According to PBEsol, CdHgS2 [R3m] has a lattice parameter a of 4.148 Å, a c-axis length of 20.26 Å, a crystallographic density D$_x$ of 6.223 g/cc and an average nearest-neighbor distance of 2.534 Å. At the r2SCAN level, ZnInGaTe4 [C2] (+1.5% biaxial strain in the (001) plane) shows a direction-averaged hole mass m$_h$ (harmonic mean) of 0.253 m0, a strain energy of 2.915 meV per atom and a direction-averaged in-plane stress σ$_{ip}$ (positive for tension) of 1.017 GPa. According to PBE, PtNi$_3$Ga$_4$ [R3] (ε$_{biax}$ = +1.5% in the (0001) plane) has an average DOS within approximately ±0.2 eV of the Fermi level of 0.337 states/eV per atom, a strain energy of 3.343 meV per atom and a direction-averaged in-plane stress σ$_{ip}$ (positive for tension) of 2.782 GPa. According to HSE06@PBE, cubic perovskite RbZnF3 [Pm-3m] (+2% biaxial strain in the (110) plane) has a calculated E$_g$ (direct) of 7.255 eV. According to vdW-DF2, CdMnTe$_2$ [Cm] ([100], [010] shear strain component = +1.5%) has a maximum atom-resolved spin moment of 4.428 μB, a strain energy of 0.314 meV per atom and a shear stress τ of 0.177 GPa. At the r2SCAN level, Al$_2$AsSb [Cm] (Cm ordering, 61% unlike pairs) shows an electron band mass of 0.15 m0. According to PET-OMat-S (machine-learned potential), Fe$_2$Co$_3$Ni$_3$ [P$\bar{4}$m2] ([110], [001] shear strain component = +3%) has a strain energy of 4.272 meV per atom and a shear stress τ of 4.149 GPa. According to PBE, rhombohedral perovskite LaGaO$_3$ (uniaxially strained by +1.5% along [0001]) (remark: doubtful) has a direction-averaged hole mass m$_h$ (harmonic mean) of 1.618 m0. At the HSE06@PBE level, CsBrF [I4/mmm] (ε$_{biax}$ = -0.75% in the (001) plane) shows a calculated E$_g$ (direct) of 3.865 eV. According to PBEsol, MgZn$_5$O$_6$ [P3m1] (ε$_{biax}$ = +2% in the (0001) plane) has a calculated E$_g$ (direct) of 0.945 eV. According to PBE, ZrRu$_3$C [Pm$\bar{3}$m] has a polycrystalline Poisson's ratio ν (Hill average) of 0.245, a longitudinal sound velocity v$_l$ (polycrystalline) of 6.934 km/s, a transverse acoustic velocity v$_T$ in polycrystalline form of 4.027 km/s and an elastic Debye temperature θ$_D$ of 556.4 K. According to PBEsol, CoAg [Amm2] has an average DOS within approximately ±0.4 eV of the Fermi level of 1.161 states/eV per atom, a spin polarisation of the electronic states near the Fermi level of -72.26 % and a maximum atom-resolved spin moment of 1.796 μB. According to r2SCAN, GeSi$_9$C$_2$ [Cm] (ε$_{biax}$ = -3% in the (010) plane) has an average DOS within approximately ±0.4 eV of the Fermi level of 0.085 states/eV per atom, a strain energy of 25.66 meV per atom and a direction-averaged in-plane stress σ$_{ip}$ (positive for tension) of -8.243 GPa. According to AM05, HfZrGe2O8 [C2/m] (+0.5% uniaxial strain along [010]) has a calculated E$_g$ (direct) of 1.294 eV. According to PBEsol, HfZr$_2$TiO$_8$ [Pmm2] (at a pressure of 3 GPa) has a volume of 10.3 A^3/atom. According to PBEsol+U, CdZnSn$_4$O$_{10}$ [Amm2] has an electron band mass of 0.19 m0. According to PET-OMAD-S (machine-learned potential), In$_3$Al$_2$BN$_6$ [Cm] has a ΔE$_f$ of -0.41 eV/atom. At the r2SCAN level, PdFe [Pm$\bar{3}$m] (remark: not the ground state) shows a magnetic moment of 1.80 μB per atom. In experiments on Fe0.5Pd0.5 (alloy, Fm-3m), the saturation moment per atom is 1.604 μB. At the PBE level, Nb3TiN4 [P-6m2] (-1% biaxial strain in the (0001) plane) shows an out-of-plane strain normal to (0001) of 0.323 %. According to PBE, TiFeCoCu [P4mm] has a ΔE$_f$ of -0.07 eV/atom. At the PBEsol+U level, MgNiTi2O6 [R3] (+2% biaxial strain in the (0001) plane) shows a maximum atom-resolved spin moment of 1.747 μB. According to rSCAN, CuInO2 [P4mm] has a calculated VBM–CBM gap of 0.00 eV. At the r2SCAN level, LuCuCr$_3$O$_8$ [P3m1] shows a maximum atom-resolved spin moment of 2.510 μB. According to PET-OMat-S (machine-learned potential), SnGeSTe [R3m] has a compression modulus of 30 GPa.